With rSCAN, we obtain for lead hafnate (space group #99) (uniaxial [001] strain of +0.8%) a calculated bandgap of 2.69 eV. Measurements on unstrained PbHfO3 (perovskite, Pbam) find a band gap of 3.4 eV (optical measurement).